First-principles data

Crystal; Space group; Case; Functional; Remark; Calculated band gap Eg [eV]; experimental value
2H-tungsten(IV) selenide; -; +1% equibiaxial strain in (0001); PBE0; -; 2.0; unstrained WSe2 (2H, P63/mmc): band gap = 1.3 eV (time-resolved ARPES)
trigonal ordered GaP0.5As0.5; P3m1; -; GW (G0W0 from LDA); -; 1.3; GaP0.5As0.5 (alloy, F-43m): band gap = 2.05 eV
rhombohedral ordered CdSn0.5Si0.5O3; R3; -2.4% equibiaxial strain in (10-10); AM05; -; 1.7; -
trigonal Al3AsSb2; P3m1; -3% equibiaxial strain in (10-10); PBE0@PBE; -; 1.6; -
Mg2SiSe6S; -; two-dimensional crystal, in-plane εxx = εyy = +0.75%; HSE06; doubtful: the cells may differ in a second way, such as a distortion that only some of them made, so their differences needn't come from the stated change; 1.8; -
alpha-MoB2; P6/mmm; +1.5% shear strain between [0001] and [11-20]; WC; -; 0.0; unstrained MoB2 (hexagonal, P6/mmm): band gap = 0 eV (metallic, no gap)
trigonal ScInGa2O6; P3m1; +1% equibiaxial strain in (0001); PBE; -; 1.8; -
monoclinic ordered ZnSe0.4Te0.6; Cm; -; r2SCAN+D4; -; 1.6; -
Mg2SSe; P-4m2; -; HSE06; -; 3.9; -
tetragonal La3TiAl2O9; P4/mmm; -1% strain applied along the [110] axis; PBE; -; 0.0; -
rhombohedral ordered Mg0.5Cd0.5S; R3m; -; HSE06; -; 2.9; -
tetragonal PbSrHf2O6; P4/mmm; -; PBE0@PBE; -; 5.3; -
hexagonal AlB3N4; P-6m2; pressurized to 1.5 GPa; PBEsol+D3; -; 2.1; -
rhombohedral ZrSiC2; R3m; -; PBE0; -; 2.4; -
ordered GeS0.5Se0.5; -; two-dimensional crystal, in-plane εxx = εyy = -2.4%; HSE06@PBE; -; 1.3; -
trigonal titanium(IV) oxide; P3_221; -; GW (G0W0 from PBE); -; 5.6; TiO2 (phase not stated): band gap = 3.2 eV
SnGe; C2/m; +1.5% biaxial strain in the (010) plane; rSCAN; -; 0.0; -
orthorhombic PbSrZr2O6; Amm2; -; r2SCAN; -; 4.1; -
cubic ordered Mg0.5Zn0.5Sc2O4; F-43m; -1.2% strain applied along the [001] axis; PBE0; -; 6.1; -
BaSb2O6; P-31m; -; PBE0@PBE; -; 5.4; -
tetragonal Ag2ZnSnTe4; I-42m; -; HSEsol; -; 0.3; -
InGaS3; R-3; +1.5% uniaxial strain along [0001]; PBEsol; doubtful: the gap is so narrow that the bands may be crossed or inverted; 0.1; unstrained InGaS3 (P61): band gap = 2.73 eV (imaging spectroscopic ellipsometry)
CdCl2-type anhydrous magnesium chloride; -; -1.2% equibiaxial strain in (0001); GW (G0W0 from PBE); -; 8.3; unstrained MgCl2 (R-3m): band gap = 9.2 eV
Zn2AsI; P-6m2; at 2 GPa; PBEsol; -; 0.0; -